| Crystal | Space group | System | Theory | Remark | Result | measured |
|---|---|---|---|---|---|---|
| orthorhombic LaLiSiS₄ | Ama2 | - | r2SCAN+rVV10 | - | magnetization M 0.00 Bohr magnetons per atom | - |
| sulvanite NbCu₃Te₄ | P4̄3m | - | HSE06 | - | calculated band gap 1.52 eV | - |
| LaNi4Al | Cmmm | interstitial H | r2SCAN | - | binding energy of an extra hydrogen atom to the host lattice 0.28 eV; ΔV_rel(H_i) 3.2 Å³; change in the cell's net magnetic moment due to a single hydrogen interstitial 0.00 μB | - |
| cubic OsLu₂Li | Fm3̄m | - | r2SCAN | - | mass density 11.84 g/cc; E_coh 4.89 eV per atom; total DOS at the Fermi energy 0.617 per eV per atom | - |
| WC/HfO₂ (2.3 nm)/SiO₂ (0.5 nm) with 1 Al in the cap plane and 3 N in the oxygen plane | - | - | VASP (PBE) | - | gate-source threshold voltage 0.118 V; log₁₀ of the gate current density J_g -4.12 A/cm²; Φ_m,eff 4.32 eV | - |
| tetragonal Sr₃Br₅Cl | P4/nmm | - | r2SCAN+rVV10 | - | magnetization M 0.00 Bohr magnetons per atom | - |
| Cl/Si₁Ge₁/H slab under 1.5% compressive strain with a hole density of 8×10¹² cm⁻² | - | - | VASP (PBE, rigid bands) | - | Stark-effect gap shift ΔE_g -57 meV | - |
| TlYO3 | R-3 | - | HSE06 | - | calculated smallest valence-to-conduction band separation at the same k-point 3.17 eV | - |
| monoclinic ScCuS₂ | P2/m | - | r2SCAN+rVV10 | - | mass density 4.00 g/cc; ΔE vs. competing phases -26 meV atom⁻¹; E_coh 5.13 eV per atom | - |
| tetragonal Rb₄SiO₄ | I4̄ | - | r2SCAN | - | formation enthalpy -2.09 eV per atom | - |
| orthorhombic PbSi₂O₅ | Pmn2₁ | - | r2SCAN+rVV10 | - | cell volume per atom 14.3 Å3/atom | - |
| Li2BaGeS4 | I-42m | (100) surface | band alignment in G0W0 (on r2SCAN's bands) | - | IP (G0W0) 7.75 eV; G0W0 electron affinity of the most stable surface 3.71 eV | - |
| monoclinic ZrPbSi₂O₈ | P2/c | - | r2SCAN+rVV10 | - | calculated smallest valence-to-conduction band separation at the same k-point 1.50 eV | - |
| Tl2Zn2O3 | R32 | - | r2SCAN+rVV10 | - | mass density 7.48 g/cc; ΔE vs. competing phases 129 meV atom⁻¹; E_coh 3.49 eV per atom | - |
| Ba3PbNd8Pd4O20 | Pnc2 | - | r2SCAN | - | mass density 7.72 g/cc; ΔE vs. competing phases 19 meV atom⁻¹ | - |
| MgZn2S3 | Cmc21 | - | r2SCAN+rVV10 | - | formation enthalpy -1.19 eV per atom | - |
| Bi solute in Ag under −0.8 GPa at T = 400 °C | - | - | PBEsol | positive pressure is hydrostatic tension | vacancy-impurity binding energy E_B 0.275 eV; effective attempt frequency 1.87 THz | - |
| tetragonal InPd₅P(001) slab | P4/mmm | - | RPBE | - | DFT (RPBE) adsorption energy for C* 3.19 eV; ΔE_ads(CH₃) at the RPBE level 1.12 eV; RPBE adsorption energy difference ΔE_C − ΔE_CH₃ 2.07 eV | - |
| monoclinic YNa₃Br₆ | C2/m | - | r2SCAN+rVV10 | - | calculated smallest valence-to-conduction band separation at the same k-point 4.66 eV | - |
| SiC: 4H-SiC with 3 C added, in charge state +1, structure 603c70 | - | - | r2SCAN | - | total energy change from the initial state -5.35 eV | - |
| rhombohedral VCl₃ | R3̄ | - | r2SCAN+rVV10 | - | cell volume per atom 23.0 Å3/atom | volume 22.62 Å³/atom (diffraction) |
| KSnCl3 | P212121 | - | DD-RSH-CAM with spin-orbit coupling | - | calculated bandgap difference (lowest direct − fundamental, DD-RSH-CAM) 0.29 eV | - |
| monoclinic GeOF₂ | P2₁/c | - | HSE06 | - | calculated smallest valence-to-conduction band separation at the same k-point 5.40 eV | - |
| tetragonal ordered Ba₀.₅Ca₁.₅Sb | P4/nmm | - | PBE | - | magnetization M 0.00 Bohr magnetons per atom | - |
| CN\|Si6\|H at −3% strain with 4.5×10¹² electrons per cm² | - | - | Our DFT code (LDA, rigid bands) | - | Stark-effect gap shift ΔE_g -62 meV; V_G -3.54 V; capacitance-equivalent thickness (CET) 2.00 nm | - |
| BaSrHgF6 | P3m1 | - | r2SCAN | - | cell volume per atom 16.7 Å3/atom | - |
| PbO2 | Fm-3m | - | r2SCAN+rVV10 | - | magnetization M 0.00 Bohr magnetons per atom | - |
| Rh(111) surface under −2% strain at 220 °C | - | - | RPBE | - | d-band center -1.91 eV; lowest second-layer exchange energy 0.00 eV; ΔE for CO adsorption -1.58 eV | - |
| TlScSe2 | R-3m | - | DD-r2SCANH with spin-orbit coupling | - | offset of the lowest direct gap above the band gap computed with DD-r²SCANH 0.82 eV | - |
| cubic ScTe | Fm3̄m | - | r2SCAN+rVV10 | - | mass density 5.70 g/cc; ΔE vs. competing phases 76 meV atom⁻¹; E_coh 4.65 eV per atom; total DOS at the Fermi energy 0.73 per eV per atom | ScTe (hexagonal, P63/mmc): density 5.65 g/cm³ (298 K) |
| +0.9% strained MOF Mg(pyz)2NbOF₅ | - | - | r2SCAN-D4 geometry with van der Waals radii | - | pore-limiting diameter 3.53 Å | - |
| monoclinic InBS₃ | Cc | - | r2SCAN | - | formation enthalpy -0.55 eV per atom | - |